Computed values

compound; space group; lab value; theory; volume [Å³ per atom]
Na2PtBi; F-43m; -; r²SCAN; 21
LiCrO₂ (lithium chromium oxide); Cmc2₁, No. 36; LiCrO2 (R-3m): volume 8.76 Å³/atom (diffraction); r²SCAN; 9
LiFeO2; Cccm; -; r²SCAN; 9
Cs₂SeBr₆ (cesium hexabromoselenate); Fm3̄m, No. 225; -; r²SCAN+rVV10; 34
RhSBr; Pmmn, No. 59; -; optB86b-vdW; 22
Hf₂SnSe₅; Pmmn, No. 59; -; r²SCAN+rVV10; 30
Co₄Fe₅Ge₃O₁₆; C2, No. 5; -; r²SCAN; 10
ThRhGe; P6̄m2, No. 187; -; r²SCAN; 21
cotunnite-type calcium hydride; Pnma, No. 62; volume 12.23 Å³/atom (293 K, diffraction); r²SCANh; 12
Rb₂CuTaSe₄; C2, No. 5; Rb2CuTaSe4 (Fddd): volume 31.01 Å³/atom (diffraction); r²SCAN+rVV10; 30
Cs2ZnBr4; Pnma; volume 38.24 Å³/atom (diffraction); r²SCAN+rVV10; 37
SrAl2O4; P21; volume 13.71 Å³/atom (diffraction); PBE0; 14